DFT results

Q: What does DFT-LDA give for cubic Sr2Ge (Fm-3m)?
A: The mean atomic volume is 34.7 Å³ per atom.
In experiments on Sr2Ge (Pnma), the volume is 33.67 Å³/atom (diffraction).

Task: estimate the DFT-LDA result for hexagonal Na3P (P6/mmm).
Answer: mean atomic volume 28.9 Å³ per atom
In experiments on Na3P (P63/mmc), the volume is 23.32 Å³/atom (165 K, diffraction).

Task: estimate the hybrid DFT (HSE06) result for Si2CGe (Pmm2) (-0.75% uniaxial strain along [010]).
Answer: mean atomic volume 15.4 Å³ per atom

Q: What does MS-PBEl give for tetragonal Al4CuIr (I422)?
A: The mean atomic volume is 15.1 Å³ per atom.